Calculated properties

Formula & Space group & Case & observed & Functional & Remark & Result \\
\hline
tin(IV) sulfide & No. 122 & (110) surface, 6.5 Å thick film & bulk SnS2 (P-3m1): band gap = 2.31 eV & PBE0@PBE & - & computed band gap 3.43 eV \\
ScAlCTe & No. 160 & (11-20) surface, 15.2 Å thick film & - & HSE03 & - & computed band gap 0.94 eV \\
Ga$_{2}$CO & No. 160 & - & - & SevenNet-l3i5 (machine-learned potential) & - & formation energy -0.50 eV per atom \\
aluminum trifluoride & No. 221 & - & AlF3 (R-3c): band gap = 11.0 eV (approximate value) & DFT (PBEsol) & - & computed band gap 7.43 eV \\
ordered In$_{0.5}$Ga$_{0.5}$Se & No. 31 & nanosheet, 2-layer slab & - & r2SCAN+D4 & - & electron affinity 4.24 eV \\
2H-copper gallium oxide & - & neutral Ga monovacancy, -1% biaxial (0001) strain, 32-atom supercell, elemental reference states & - & rSCAN & doubtful: it includes the strain energy of another functional's geometry & formation energy 7.93 eV \\
beta-mercuric sulfide & No. 216 & (110) surface, 8.3 Å thick film & - & r2SCAN meta-GGA & - & surface energy 0.21 J/m² \\
BiSbSeTe2 & P21/m & sheet, 1 layer & - & SCAN & - & computed band gap 0.89 eV \\
indium aluminum phosphide (InAl$_{2}$P$_{3}$) & No. 156 & (11-20) surface, 8.0 Å thick film & - & PBEsol+D3(BJ) & - & computed band gap 1.42 eV \\
ordered Sr$_{0.5}$Ba$_{0.5}$H$_{2}$ & No. 123 & (101) surface, 14.1 Å thick film & - & DFT (PBEsol) & doubtful: it includes the strain energy of another functional's geometry & surface energy 0.31 J/m² \\
Ta8C5 & R-3m & - & - & r2SCAN meta-GGA & - & density of states within about 0.4 eV of the Fermi level 0.409 states/eV per atom \\
alpha-silicon nitride & - & neutral N monovacancy (site 4 of 4), 28-atom simulation cell, Si-rich chemical potentials & - & r2SCAN meta-GGA & doubtful: it includes the strain energy of another functional's geometry & formation energy 4.22 eV \\
PbSiC$_{2}$ & No. 160 & (11-20) surface, 3.4 Å thick film & - & PBEsol+D3(BJ) & - & ionization potential 4.93 eV \\
Ga2TeSe & R3m & sheet, 2 layers & - & PBEsol+D3 & - & cleavage energy 0.40 J/m² \\
α-PbO2-type stannic oxide & - & (001) surface, 5.3 Å thick film & - & DFT (PBE) & - & mean distance to the nearest neighbour 2.025 Å; distance between the film's outermost nuclei 4.426 Å; shortest distance between two atoms 1.997 Å \\
CoAgCu intermetallic & No. 11 & - & - & EAM (force field) & without LO-TO splitting & highest zone-center phonon frequency 256 cm⁻¹ \\
Pt2SSe2Te & Pm & P substituting for Se (site 1 of 2), 1 in 8 & - & DFT (PBE) & - & density of states within about 0.4 eV of the Fermi level 0.287 states/eV per atom \\
TiW$_{2}$ intermetallic & No. 69 & - & - & PET-OMAD-S (machine-learned potential) & - & formation energy -0.03 eV per atom \\
ordered GaAs$_{0.6}$Sb$_{0.4}$ & No. 8 & (010) surface, 4.2 Å thick film & - & PBE+D3(BJ) & doubtful: it includes the strain energy of another functional's geometry & surface energy 0.61 J/m² \\
hexagonal caesium cadmium bromide & - & (10-10) surface, 13.2 Å thick film & bulk CsCdBr3 (P63/mmc): optical gap = 4.1 eV (experimental value quoted from earlier work) & RPBE & - & computed band gap 3.23 eV \\
LiInO2 & I41/amd & (100) surface, 4.3 Å film & - & DFT (PBEsol) & - & ionization potential 5.55 eV \\
In$_{4}$N$_{2}$PSb & No. 1 & neutral P monovacancy, 32-atom supercell & - & r2SCAN+D3(BJ) & - & density of states within about 0.4 eV of the Fermi level 0.130 states/eV per atom \\
Bi$_{2}$Sb$_{2}$SeTe$_{5}$ & No. 12 & nanosheet, 2-layer slab & - & DFT-LDA & - & electron affinity 4.81 eV \\
zinc-blende CdTe & F-43m & (110) surface, 6.9 Å film & CdTe (zinc blende, F-43m): electron affinity = 4.3 eV & PBE0@PBE & - & electron affinity 3.11 eV \\
Si3H & - & sheet, with Cl for the outermost H & - & DFT (PBE) & - & ionization potential 5.77 eV \\
In8P3NAs4 & R3m & - & - & DFT (PBE) & doubtful: it includes the strain energy of another functional's geometry & energy of mixing from In2PAs and In2NAs in the R3m structure 16.12 meV/atom \\
lithium calcium gallium arsenide (LiCaGaAs$_{2}$) & No. 156 & (11-20) surface, 8.3 Å thick film & - & DFT (PBEsol) & - & mean distance to the nearest neighbour 2.538 Å; distance between the film's outermost nuclei 6.738 Å; shortest distance between two atoms 2.358 Å \\
NbSSe & No. 160 & nanosheet, thickness 1 layer & - & rev-vdW-DF2 & - & computed band gap 0.00 eV \\
magnesium cadmium zinc oxide (Mg$_{3}$CdZn$_{2}$O$_{6}$) & No. 1 & - & - & DFT (PBEsol) & - & lattice constant a 3.309 Å; lattice constant b 5.254 Å; lattice constant c 8.797 Å; density 4.555 g/cm³; mean distance to the nearest neighbour 1.985 Å; mean distance from Cd to its 4 nearest neighbours 2.177 Å \\
AuCuSn$_{2}$ intermetallic & - & slab model of the (10-10) surface, thickness of about 7 Å, with substitution of the outermost Sn by In & - & revPBE & - & density of states within about 0.2 eV of the Fermi level 0.427 states/eV per atom \\
ordered In0.25Ga0.25Al0.5N (11-20) & P3m1, No. 156 & 6.5 Å film & - & HSE06@PBE & - & ionization potential 6.31 eV \\
face-centered cubic gold & - & (001) surface, 4.1 Å thick film & - & DFT (PBEsol) & - & mean distance to the nearest neighbour 2.843 Å; distance between the film's outermost nuclei 1.980 Å; shortest distance between two atoms 2.843 Å \\